{"compound": "Au10CdSn", "space_group": "#5", "method": "PBE", "mean atomic volume [Å^3/atom]": 19}
{"compound": "Zn2SnSe2Te", "space_group": "Imm2", "method": "PBEsol", "mean atomic volume [Å^3/atom]": 22}
{"compound": "Au2PdIn", "space_group": "#123", "system": "-3% biaxial strain in the (001) plane", "method": "PBEsol", "mean atomic volume [Å^3/atom]": 17}
{"compound": "fcc germanium", "observed": "Ge (Fd-3m): volume = 22.63 Å³/atom (diffraction)", "method": "GFN1-xTB (tight binding)", "mean atomic volume [Å^3/atom]": 19}
{"compound": "Au4GaPb", "space_group": "#146", "system": "at 6 GPa", "method": "SevenNet-l3i5 (machine-learned potential)", "mean atomic volume [Å^3/atom]": 19}
{"compound": "LiCaHSiO4", "space_group": "P21", "method": "MACE-MPA-0+D3(BJ) (machine-learned potential)", "mean atomic volume [Å^3/atom]": 11}
{"compound": "Ba2ZrTiO6", "space_group": "P4/mmm", "system": "at 4 GPa", "method": "PBEsol", "mean atomic volume [Å^3/atom]": 13}
{"compound": "BeZn3S3Se", "space_group": "#160", "method": "PET-OMAD-S (machine-learned potential)", "mean atomic volume [Å^3/atom]": 19}
{"compound": "Ti2MoNiSi4", "space_group": "#6", "method": "PBEsol", "mean atomic volume [Å^3/atom]": 14}
{"compound": "RuO4 (ruthenium tetraoxide)", "space_group": "#15", "system": "at 4 GPa", "method": "PET-OMat-S+D3(BJ) (machine-learned potential)", "mean atomic volume [Å^3/atom]": 13}
{"compound": "YScGaN3", "space_group": "#156", "method": "PBE", "mean atomic volume [Å^3/atom]": 12}
{"compound": "Au2B3", "space_group": "#194", "method": "PBE", "mean atomic volume [Å^3/atom]": 12}
{"compound": "In2NP", "space_group": "P3m1", "method": "PBE", "mean atomic volume [Å^3/atom]": 21}
{"compound": "ZrTiSi2", "space_group": "Pmc21", "method": "MACE-MPA-0 (machine-learned potential)", "mean atomic volume [Å^3/atom]": 16}
{"compound": "Ag4Cu5Sn2Sb", "space_group": "#8", "system": "-3% biaxial strain in the (001) plane", "method": "PET-MAD-S 1.6 (machine-learned potential)", "remark": "doubtful: it relaxed to a cell whose proportions differ from the given one's by over 8%", "mean atomic volume [Å^3/atom]": 16}
{"compound": "InGaSeTe", "space_group": "R3m", "method": "LDA", "mean atomic volume [Å^3/atom]": 29}
{"compound": "ordered Hf0.2Ti0.8N", "space_group": "#87", "system": "-0.8% uniaxial strain along [100]", "method": "GFN1-xTB (tight binding)", "mean atomic volume [Å^3/atom]": 9}
{"compound": "CdSbSnBr", "space_group": "Pmmn", "system": "+1.5% uniaxial strain along [010]", "method": "SevenNet-l3i5 (machine-learned potential)", "mean atomic volume [Å^3/atom]": 30}
{"compound": "ErGa3", "space_group": "#221", "system": "at 5 GPa", "observed": "ErGa3 (Pm-3m) at ambient pressure: volume = 18.67 Å³/atom (diffraction)", "method": "PBEsol", "mean atomic volume [Å^3/atom]": 17}
{"compound": "Zn5S3SeTe", "space_group": "R3m", "system": "-1.2% biaxial strain in the (0001) plane", "method": "MACE-MPA-0 (machine-learned potential)", "mean atomic volume [Å^3/atom]": 22}
{"compound": "ordered Hf0.5Ti0.5Te2", "space_group": "#164", "method": "PBE+D3(BJ)", "mean atomic volume [Å^3/atom]": 27}
{"compound": "MgZrF6", "space_group": "Fm-3m", "method": "PBE", "mean atomic volume [Å^3/atom]": 16}
{"compound": "BaPdF4", "space_group": "#140", "system": "-1.5% biaxial strain in the (110) plane", "method": "PET-OMat-S (machine-learned potential)", "mean atomic volume [Å^3/atom]": 18}
{"compound": "WTi3Si4", "space_group": "Pm", "system": "at 7.5 GPa", "method": "r2SCAN", "mean atomic volume [Å^3/atom]": 14}
{"compound": "covellite copper(II) sulphide", "system": "+3.6% uniaxial strain along [0001]", "observed": "unstrained CuS (P63/mmc): volume = 17.01 Å³/atom (diffraction)", "method": "MACE-MPA-0 (machine-learned potential)", "mean atomic volume [Å^3/atom]": 18}
{"compound": "ordered Sn0.375Si0.125Ge0.5", "space_group": "#156", "method": "PBEsol", "mean atomic volume [Å^3/atom]": 27}
{"compound": "WSSe", "space_group": "P-3m1", "method": "GFN1-xTB (tight binding)", "mean atomic volume [Å^3/atom]": 18}
{"compound": "Ti2Pt2GeSi", "space_group": "R3m", "system": "-0.8% biaxial strain in the (0001) plane", "method": "MACE-MPA-0 (machine-learned potential)", "mean atomic volume [Å^3/atom]": 17}
{"compound": "Ta3VO10", "space_group": "#6", "system": "-1.5% biaxial strain in the (001) plane", "method": "r2SCAN", "mean atomic volume [Å^3/atom]": 13}
{"compound": "HfNb3C2N2", "space_group": "P-6m2", "method": "r2SCAN", "mean atomic volume [Å^3/atom]": 11}
{"compound": "Hf (hafnium metal)", "space_group": "#225", "observed": "Hf (P63/mmc): volume = 22.35 Å³/atom (diffraction)", "method": "PBEsol", "mean atomic volume [Å^3/atom]": 21}
{"compound": "IrRhAg6", "space_group": "P-6m2", "method": "r2SCAN", "mean atomic volume [Å^3/atom]": 16}